DFT results

At the PBEsol ΔSCF, scaled to measurement level, LaLuBr2F4 (R3m) shows an energy of the first 4f→5d absorption band of Ce³⁺ of 4.85 eV.
According to PBE, cubic ScPa3 (1 1 1) (Pm-3m, #221) has a work function Φ of 3.5 eV.